Simulation summary

r²SCAN run on In28Ga3AsO48 (P-1) finished: bulk modulus K = 171 GPa
r2SCAN+D4 run on Bi3SbS6 (P21/m) finished: bulk modulus K = 33 GPa
r2SCAN+rVV10 run on Sc5Bi4Se (I4/m) finished: bulk modulus K = 69 GPa
r2SCAN+rVV10 run on Sr₂Pd₂Sn (Fdd2) finished: bulk modulus K = 56 GPa
r²SCAN run on Ag8Hg4CoGe3O16 (C2) finished: bulk modulus K = 70 GPa
r²SCAN run on Cr23C6-type Co₂₃B₆ finished: bulk modulus K = 233 GPa
r2SCAN+rVV10 run on Hf₃Sn (I4/mmm) finished: bulk modulus K = 121 GPa
r²SCAN run on NaSc₃S₄ (R-3m) finished: bulk modulus K = 74 GPa
r²SCAN run on AgCr(SO₄)₂ (C2/m) finished: bulk modulus K = 53 GPa
r2SCAN+rVV10 run on La₃Co₂Sn₇ (Cmmm) finished: bulk modulus K = 74 GPa
r²SCAN run on NaBaBO3 (C2/m) finished: bulk modulus K = 73 GPa
r2SCAN+rVV10 run on LiGeSbTe₃ (P3m1) finished: bulk modulus K = 37 GPa
r2SCAN+D4 run on HfGeTe₄ (Cmc2₁) finished: bulk modulus K = 26 GPa
r²SCAN run on boron subphosphide (R-3m) finished: bulk modulus K = 207 GPa; vs experiment: bulk modulus = 192 GPa (rhombohedral, alpha-boron related, powder, 300 K, synchrotron X-ray diffraction in diamond anvil cell)
r²SCAN run on Mo₁₆Ni₃₁Sb (Fmm2) finished: bulk modulus K = 249 GPa
r2SCAN+U run on Ba₇La₁₆Cu₄MgPt₄O₄₀ (P1) finished: bulk modulus K = 113 GPa